{"compound": "ordered Cd0.6Zn0.4Te", "space_group": "R3m, no. 160", "system": "+3% strain along [11-20], no Poisson relaxation", "method": "optB88-vdW", "calculated minimum direct energy gap [eV]": 0.472, "measured": "Cd0.6Zn0.4Te (alloy, F-43m): band gap = 1.84 eV (film, 4.5 K, exciton photoluminescence plus binding energy)"}
{"compound": "Pb2AlNbO6", "space_group": "P4/mmm, no. 123", "method": "PBE0", "calculated minimum direct energy gap [eV]": 2.486}